First-principles data

trigonal Cd$_2$Mg$_4$S$_5$Se in P3m1; GLLB-SC; computed lowest direct bandgap: 2.658 eV
C4H5BrN2O in P-1; optB88-vdW; computed lowest direct bandgap: 3.830 eV
cubic Sc$_2$GeO$_4$ in Fd-3m, at 12 GPa; HSE06 hybrid DFT; computed lowest direct bandgap: 3.358 eV
Al4B3As7 in R3m; r2SCAN meta-GGA; computed lowest direct bandgap: 0.775 eV
monoclinic CaOF in C2/m, +2.4% biaxial strain in the (001) plane; B3LYP; computed lowest direct bandgap: 6.510 eV
hexagonal KAs$_4$N$_3$O$_6$ in P6/mmm; r2SCAN+D3(BJ); computed lowest direct bandgap: 3.695 eV
Bi2Si3O9 in P63/m, +2.4% uniaxial strain along [1-100]; HSE06 hybrid DFT; computed lowest direct bandgap: 5.073 eV
spinel zinc gallate, +0.5% biaxial strain in the (001) plane; HSE06 hybrid DFT; computed lowest direct bandgap: 4.510 eV; strain energy: 0.306 meV/atom; average in-plane stress (tensile positive): 1.143 GPa
LiNbN2 in R-3m; HSE06 hybrid DFT; computed lowest direct bandgap: 2.260 eV
Sr2ScNbO6 in I4/m; HSE06 hybrid DFT; computed lowest direct bandgap: 4.539 eV
monoclinic Na$_2$YSbO$_4$ in P2/m; HSE06 hybrid DFT; computed lowest direct bandgap: 2.708 eV; m$_h$* (harmonic average over directions): 0.935 m_e
orthorhombic strontium hafnium sulfide in Cmcm; M08-SO; computed lowest direct bandgap: 3.997 eV
C10H14O4Pt in P-1, -0.8% biaxial strain in the (001) plane; DD-RSH-CAM; computed lowest direct bandgap: 5.636 eV
tetragonal SiGe in P-4m2, +1.5% biaxial strain in the (100) plane; B3LYP; computed lowest direct bandgap: 1.680 eV; median optical transition energy E$_{med}$: 5.028 eV
rhombohedral RbYIn$_2$Br$_6$ in R3; HSE06 hybrid DFT; computed lowest direct bandgap: 4.241 eV
triclinic C$_{14}$H$_{14}$N$_4$O$_6$ in P-1; evGW@r2SCAN; computed lowest direct bandgap: 5.521 eV
orthorhombic SrYAgSe$_3$ in Cmcm, +1% biaxial strain in the (100) plane; DFT-LDA; computed lowest direct bandgap: 1.546 eV
triclinic BeAu$_2$SiTeSe$_3$ in P1; DSH; computed lowest direct bandgap: 1.868 eV
LuGaB2O6 in R-3, +3% biaxial strain in the (0001) plane, other dimensions held; r2SCAN meta-GGA; computed lowest direct bandgap: 5.198 eV
orthorhombic Cd$_6$MgZnS$_6$Se$_2$ in Fmm2, +1.2% biaxial strain in the (010) plane; M06-SX; computed lowest direct bandgap: 2.097 eV
La2PbI2 in R-3m; GW (G₀W₀@r2SCAN); computed lowest direct bandgap: 0.900 eV; median optical transition energy E$_{med}$: 2.442 eV
rhombohedral MgCdSSe in R3m; r2SCAN+SOC; computed lowest direct bandgap: 1.642 eV
orthorhombic LaLuSe$_3$ in Pnma; WC; computed lowest direct bandgap: 1.752 eV
triclinic Ca$_{10}$N$_4$SeS$_3$ in P1; GW (G₀W₀@r2SCAN); computed lowest direct bandgap: 2.314 eV
Mg3Hg3Se5Te in P3m1; HLE16; computed lowest direct bandgap: 0.348 eV
tetragonal NaMgSb in P4/nmm; WC; computed lowest direct bandgap: 1.153 eV
bismuthinite (Bi2S3) in Pnma; HSE06+D3(BJ); computed lowest direct bandgap: 2.061 eV [observed: Bi2S3 (Pnma): smallest direct gap 1.7 eV (electrodeposited film)]
tetragonal Y$_5$AgSe$_8$ in I-4, +1.12% shear strain between [001] and [100]; HSE12s; computed lowest direct bandgap: 2.596 eV; median optical transition energy E$_{med}$: 5.294 eV
tetragonal carbon dioxide in P4$_2$/mnm, at 6 GPa; optB88-vdW; computed lowest direct bandgap: 6.917 eV
monoclinic Cu$_2$SiSe$_3$ in Cc, -2.4% biaxial strain in the (010) plane; DFT (PBEsol); computed lowest direct bandgap: 0.411 eV
SeO2 in Pmc21, at 4 GPa; HSE06+D3; computed lowest direct bandgap: 5.555 eV
chalcopyrite copper gallium telluride, +0.5% uniaxial strain along [110]; evGW@r2SCAN; computed lowest direct bandgap: 1.139 eV [observed: unstrained CuGaTe2 (I-42d): band gap 1.24 eV (at about 300 K)]